SnSi5 (C2/m) / optB88-vdW / me*: 0.28 m0
monoclinic InGaY₄N₆ (Cm, no. 8) / PET-OMat-S (machine-learned potential) (remark: without LO-TO splitting) / highest optical phonon frequency at Γ: 619 cm-1
KCaYF6 (P-6) / PBEsol / lowest zone-center optical phonon frequency (negative if imaginary): 61.90 cm-1 / direction-averaged optical dielectric constant: 2.471 / n∞ (orientational average): 1.572 / double refraction (ne − no): 0.027
stannite Cu₂HgGeS₄ / PET-OMAD-S (machine-learned potential) / formation enthalpy: -0.34 eV atom⁻¹
orthorhombic Cs₂Ag₂SiC₃ (Pmm2, no. 25) / r2SCAN+D3(BJ) / direction-averaged optical dielectric constant: 3.901 / n∞ (orientational average): 1.975
TlIn4I2Br3 (Imm2) / LDA / orientationally averaged effective hole mass (harmonic average): 0.207 m0
monoclinic Ac₄Se₃STe₂ (Cm, no. 8), +1% uniaxial strain along [010] / PBEsol / E(ε) − E(0): 0.448 meV/atom / applied uniaxial stress (σ > 0 for tension): 0.427 GPa
KAgO2 (Pmmm) / SevenNet-l3i5+D3(BJ) (machine-learned potential) / formation enthalpy: -0.71 eV atom⁻¹
Ga6N2P2BiSb (P1) / SG4 / formation enthalpy: -0.07 eV atom⁻¹
Pb3SnSe3Te (R3m), -2% biaxial strain in the (0001) plane / PBEsol (remark: without LO-TO splitting) / highest optical phonon frequency at Γ: 155 cm-1
beta-Y₂Si₂O₇ (C2/m, no. 12) / r2SCAN+D3(BJ) / V/N: 12.9 Å³/atom; vs observed: volume 12.92 Å³/atom (280 K, diffraction)
tetragonal Ga₃Al₂N₅ (I-4m2, no. 119), at 2 GPa / r²SCAN (remark: without LO-TO splitting) / highest optical phonon frequency at Γ: 810 cm-1
tetragonal BePbN₂ (I-42d, no. 122) / mBJ+SOC / calculated VBM–CBM gap: 1.15 eV
orthorhombic Al₃P₂As (Imm2, no. 44) / GFN1-xTB (tight binding) (remark: without LO-TO splitting) / highest optical phonon frequency at Γ: 402 cm-1
rhombohedral Pb₂Sn₂S₃Se (R3m, no. 160) / PET-OMAD-S (machine-learned potential) (remark: without LO-TO splitting) / highest optical phonon frequency at Γ: 216 cm-1
tetragonal Cs₂MoF₅ (P4/mmm, no. 123) / HLE17 (remark: not the ground state; doubtful) / me*: 0.89 m0
tetragonal Mg₂SnGeAs₄ (I-4, no. 82) / PBEsol / formation enthalpy: -0.25 eV atom⁻¹
MgCdAl4O8 (F-43m) / r²SCAN / me*: 0.37 m0
cubic Lu₃FeSb (Pm-3m, no. 221) / HSE06 / Debye temperature from elastic constants: 171.5 K
orthorhombic Al₂Ga₂As₃Sb (Amm2, no. 38) / r2SCAN+SOC / V/N: 24.4 Å³/atom
Li7TaO6 (R3), -2.4% uniaxial strain along [0001] / GW (G0W0 from PBE) / calculated VBM–CBM gap: 6.63 eV
monoclinic Cu₂Al₂SeS₃ (C2, no. 5) / MACE-MPA-0 (machine-learned potential) / formation enthalpy: -0.77 eV atom⁻¹
monoclinic CaClI (C2/m, no. 12), -3% uniaxial strain along [001] / HSE06+D3 / calculated VBM–CBM gap: 5.37 eV
Re2As3P5 (P1) / GAM / formation enthalpy: 0.10 eV atom⁻¹